cubic CeO2
functional: GW (G0W0@r²SCAN)
theoretical direct gap E_g^dir: 3.36 eV
theoretical band-gap energy (incl. SOC): 3.18 eV
theoretical smallest same-k valence-to-conduction gap with SOC: 3.29 eV
measured: smallest direct gap 3.27 eV (cubic fluorite, powder, UV-vis absorption), band gap 3.2 eV (fluorite, single crystal, UV-visible absorption)